crystal  space group  system  theory  remark  atomic volume [Å³ per atom]  measured
Cd2SeTe  R3m, #160  +3% biaxial strain in the (0001) plane  SevenNet-l3i5 (machine-learned potential)  -  34.3  -
MgZn3Se4  Cm, #8  -  PBE+D3  -  23.8  -
Ti3Co3Ge2Si  P-6, #174  -  MACE-MPA-0 (machine-learned potential)  -  13.5  -
wurtzite AlSb  P63mc  started as wurtzite  DFT (r2SCAN)  -  29.5  AlSb (F-43m): volume 28.86 Å³/atom (diffraction)
LiPt7  Fm-3m, #225  -  GFN1-xTB (tight binding)  -  15.6  volume 14.41 Å³/atom (diffraction)
LaGa2  P6/mmm, #191  -  DFT (LDA)  -  22.6  volume 23.71 Å³/atom (diffraction)
ErAs (erbium monoarsenide)  Fm-3m, #225  -  TPSS  not the ground state  24.0  volume 23.54 Å³/atom (diffraction)
CuSbS2 (copper antimony disulphide)  P3m1, #156  -  DFT-PBEsol  -  21.4  CuSbS2 (Pnma): volume 20.70 Å³/atom (diffraction)
Na3As-type trilithium phosphide  -  -0.5% biaxial strain in the (11-20) plane  DFT-PBEsol  -  14.3  unstrained Li3P (P63/mmc): volume 14.63 Å³/atom (167 K, diffraction)
CsCl-type LuIr  -  -  MS2  -  18.1  volume 18.50 Å³/atom (diffraction)
Ge (germanium)  R-3m, #166  -  DFT (LDA)  -  21.9  Ge (Fd-3m): volume 22.64 Å³/atom (298 K, diffraction)
Al2NP  P3m1, #156  -  DFT (r2SCAN)  -  15.0  -
AuBiPF  P3m1, #156  -  PBE+D3(BJ)  -  22.7  -
Mg2Hg3Zn3S8  P3m1  -2% biaxial strain in the (0001) plane  MACE-MPA-0 (machine-learned potential)  -  22.8  -
TlBiS2 (thallium bismuth disulfide)  R-3m, #166  +1.5% biaxial strain in the (0001) plane  DFT-PBE  -  28.3  unstrained TlBiS2 (R-3m): volume 26.59 Å³/atom (295 K, diffraction)
Sr2ZrSnO6  P4mm, #99  -  DFT-PBEsol  -  13.7  -
GeSc2Te4  I-4m2, #119  at 3 GPa  MACE-MPA-0 (machine-learned potential)  -  27.9  -
SbP5As6  Cm, #8  -  DFT-PBE  -  23.7  -
SnGeSi2O8  Cmmm, #65  at 15 GPa  rigid-ion Morse (force field)  -  9.0  -
Li4GeSiP4  Amm2, #38  -  DFT-PBEsol  -  17.2  -
YScGa2O6  P-3m1, #164  -3% biaxial strain in the (10-10) plane  DFT-PBEsol  -  11.3  -
AlVS4  I-4, #82  -  DFT-PBEsol  -  22.2  -
MoWO4  Cmmm, #65  -  DFT-PBEsol  -  10.9  -
Mn (elemental manganese)  Im-3m, #229  -  MEAM (force field)  -  12.5  Mn (I-43m): volume 12.20 Å³/atom (diffraction)